At the r2SCAN level, rock-salt ThC in Fm-3m (no spin) shows a calculated density of 10.51 g/cm³, an atomization energy per atom of 7.19 eV/atom and a DOS at EF of 0.395 per eV per atom. Experiment gives ThC (B1, Fm-3m) a density of 10.62 g/cm³. Experiment gives ThC (cubic, Fm-3m) a cohesive energy of 7.35 eV per atom (atomization energy from thermochemical data at 298 K).
According to r2SCAN, La3ZnO6 in Cmc21 has a bulk modulus K of 110 GPa.
According to r2SCAN, a (101)-oriented surface of Mn₂CoAl₂B₂ in Cmmm has a work function of 4.8 eV.
At the derived from r²SCAN and from the RPA on formation and cohesion (on r²SCAN's orbitals) level, zeta-Fe2N-type ditungsten carbide shows a RPA correction to the DFT formation energy of -0.022 eV/atom.
According to r²SCAN+rVV10, ordered Cd₀.₈Zn₀.₂S in R3m has a magnetization M of 0.0 μ_B/atom.
At the r²SCAN+rVV10 level, a (221)-oriented surface of Ca₂BiO₂(AsO₄) in Cmc2₁ shows a surface energy σ of 0.9 J/m^2.
According to r2SCAN, TlNbSe₂ in P-6m2 has a volume of 25 Å^3/atom.
At the r2SCAN level, Fe₂Ni₅Al in P4/mmm shows a calculated density of 8.09 g/cm³, an energy relative to the most stable decomposition products of 23 meV/atom, an atomization energy per atom of 4.75 eV/atom and a DOS at EF of 0.59 per eV per atom.
At the r²SCAN+rVV10 level, K₄P₂O₆·4H₂O in Cc shows a calculated density of 2.26 g/cm³, an energy relative to the most stable decomposition products of 37 meV/atom and an atomization energy per atom of 4.15 eV/atom.
At the r2SCAN level, a (112)-oriented surface of Y₆Ni₂Rh in Immm (no spin) shows a surface energy σ of 1.1 J/m^2.
According to r2SCAN, MnP-type tungsten phosphide in Pnma has a magnetization M of 0.0 μ_B/atom.
According to r²SCAN, by a search for non-collinear orders, YCrO3 in Pnma has a total magnetization from a noncollinear calculation of 0.00 μB per formula unit.
At the r2SCAN level, quadruple perovskite NaCu₃Ru₄O₁₂ shows a magnetization M of 0.3 μ_B/atom.
At the HSE06 level, AgGaTe2 in I-42d shows a theoretical minimum direct band gap of 1.25 eV and a theoretical energy gap including spin-orbit interaction of 1.02 eV. Experimentally, it has a band gap of 1.32 eV and a band gap of 1.35 eV (chalcopyrite).
At the HSE06 level, chalcopyrite copper aluminum ditelluride shows a theoretical minimum direct band gap of 2.27 eV. Experiment gives it a band gap of 2.06 eV.
At the HSE06 level, Ag₃Zr₂F₁₄ in C2/m shows a theoretical minimum direct band gap of 2.85 eV.
According to r2SCAN, D022-MgAl3 in I4/mmm has a modulus of rigidity (G) of 40 GPa and a tensile modulus of 103 GPa.
According to r2SCAN, filled skutterudite LaFe₄As₁₂ in Im-3 has a bulk modulus K of 123 GPa.
At the r2SCAN level, a (10-10)-oriented surface of Ti₂Mn₃Ge in P6₃/mmc shows a surface energy σ of 1.9 J/m^2.
At the r²SCAN+U level, SnV3O9 in Cc (remark: the magnetic order is undecided) shows a magnetization M of 0.1 μ_B/atom.
At the r²SCAN+U level, Li₄Fe₃GaO₈ in R-3m shows a magnetization M of 0.0 μ_B/atom.
According to r2SCAN, CsSbO₂ in C2/c has a bulk modulus K of 24 GPa.
At the the RPA on formation and cohesion (on r²SCAN's orbitals) level, famatinite Cu₃SbS₄ in I-42m shows a ΔEf^RPA of -0.30 eV/atom and a cohesive energy E_coh from ACFDT-RPA of 3.23 eV/atom. Experiment gives it a formation enthalpy of -200 kJ/mol (298 K, EMF).
According to r2SCAN, Mg₂BN₂Br in R-3m has a volume of 14 Å^3/atom.
At the r2SCAN level, a (100)-oriented surface of Cu₂SnTe₂S in Cmc2₁ shows a surface energy σ of 0.2 J/m^2.
At the r²SCAN+rVV10 level, In₂Te₂S in Imm2 shows a bulk modulus K of 25 GPa.
At the r2SCAN level, Ca₂GeO₄ (calcium orthogermanate) in P-3m1 shows a bulk modulus K of 88 GPa.
At the HSE06 level, CaW2O6 in Pnma shows a calculated density of 7.27 g/cm³.
At the r2SCAN level, a (102)-oriented surface of YTaN₂ in Pnma shows a work function of 2.5 eV.
At the r2SCAN level, Th₃Bi₂N₂ in I4/mmm shows a volume of 26 Å^3/atom.
At the the RPA on the bulk modulus (on r²SCAN's orbitals) level, AgAu in R-3m shows a RPA bulk modulus of 140.4 GPa.
According to r2SCAN, ScCo₃B₂ in P6/mmm has a formation enthalpy of -0.5 eV/atom.